GGA-PBE run on Ti5VSn3 (#193) finished: magnetization M = 0.0 Bohr magnetons per atom
HSE run on MnZrO3 (#148) finished: magnetization M = 0.0 Bohr magnetons per atom
MS2 run on NaMnH3 (Pm-3m), +1.5% biaxial strain in the (111) plane (remark: not the ground state) finished: magnetization M = 0.0 Bohr magnetons per atom
GGA-PBEsol run on spinel CdCr2Se4 (Fd-3m) finished: magnetization M = 0.9 Bohr magnetons per atom [expt.: net moment 0.857 μB/atom (at a low temperature, by SQUID magnetometry, on a polycrystal)]
PBE+U run on EuB2TiO6 (#148) finished: magnetization M = 0.7 Bohr magnetons per atom
r2SCAN+rVV10 run on CrSe2 (Pa-3) finished: magnetization M = 0.7 Bohr magnetons per atom
DFT-LDA run on CaMnO3 (Pm-3m) (remark: not the ground state) finished: magnetization M = 0.6 Bohr magnetons per atom
r²SCAN run on chromium oxybromide (CrOBr), isolated sheet, in-plane ε_xx = ε_yy = +1.5% finished: magnetization M = 1.0 Bohr magnetons per atom
GGA-PBE run on Co5AgCu2 (#6) finished: magnetization M = 1.1 Bohr magnetons per atom
GGA-PBE run on Mn3Co6Ga2Sn (#164), under uniaxial strain of -3.6% in the [0001] direction finished: magnetization M = 1.1 Bohr magnetons per atom
rVV10 run on Cu3GeO4 (#8) finished: magnetization M = 0.1 Bohr magnetons per atom
PBE+U run on NaFeGeO4 (#198) finished: magnetization M = 0.0 Bohr magnetons per atom
r²SCAN run on O'3-sodium nickelate (#12) finished: magnetization M = 0.2 Bohr magnetons per atom
r²SCAN run on Hf2Cr3CN4 (R-3m), on the lattice of Hf2Ti3CN4 finished: magnetization M = 0.9 Bohr magnetons per atom
GGA-PBE run on WTi2ReS8 (P-6m2) finished: magnetization M = 0.0 Bohr magnetons per atom
WC run on B1 ferrous oxide, biaxially strained by +0.8% in the (111) plane finished: magnetization M = 2.0 Bohr magnetons per atom
GGA-PBEsol run on Ni2Cu (#139) finished: magnetization M = 0.3 Bohr magnetons per atom
SCAN run on FeNiB (#69), under uniaxial strain of +3% in the [001] direction finished: magnetization M = 0.8 Bohr magnetons per atom
r²SCAN run on Fe4Co5Ni (#123), under uniaxial strain of -3% in the [100] direction finished: magnetization M = 2.1 Bohr magnetons per atom
GGA-PBE run on VSeTe (#160) finished: magnetization M = 0.2 Bohr magnetons per atom
GGA-PBE run on vanadium diselenide (VSe2), isolated sheet, with the lattice vectors of VS2 finished: magnetization M = 0.3 Bohr magnetons per atom
GGA-PBEsol run on Hf2WTiO8 (#6), biaxially strained by -0.8% in the (001) plane finished: magnetization M = 0.0 Bohr magnetons per atom
GGA-PBEsol run on Co4B3 (#15) finished: magnetization M = 0.1 Bohr magnetons per atom
WC run on double perovskite Ba2CoMoO6 finished: magnetization M = 0.3 Bohr magnetons per atom